* Ni6Si2Ge (P-6), external pressure of 5 GPa: SevenNet-l3i5 (machine-learned potential) (remark: doubtful: it relaxed to a cell whose proportions differ from the given one's by over 8%) atomic volume 11 Å³/atom
* CoNi3Al4 (Im-3m), (001) biaxial strain, ε = -1%: SevenNet-0 (machine-learned potential) atomic volume 12 Å³/atom
* 4H-Ag, P63/mmc starting geometry: revPBE atomic volume 18 Å³/atom; vs experiment: volume = 18.04 Å³/atom (diffraction)
* HfZr5Ti4Si6 (Amm2): SevenNet-l3i5 (machine-learned potential) atomic volume 18 Å³/atom
* Ti2Pt2GeSi (R3m), (11-20) biaxial strain, ε = +1%: PBEsol atomic volume 17 Å³/atom
* Hf3TiS8 (I-42m): PBE atomic volume 20 Å³/atom
* orthorhombic LaScO3 (Pnma), ε_[100] = +4.5%, uniaxial: PBEsol atomic volume 13 Å³/atom; vs experiment: unstrained LaScO3 (Pnma): volume = 13.31 Å³/atom (diffraction)
* CsRbSnI6 (I-4m2): MACE-MPA-0 (machine-learned potential) (remark: doubtful) atomic volume 47 Å³/atom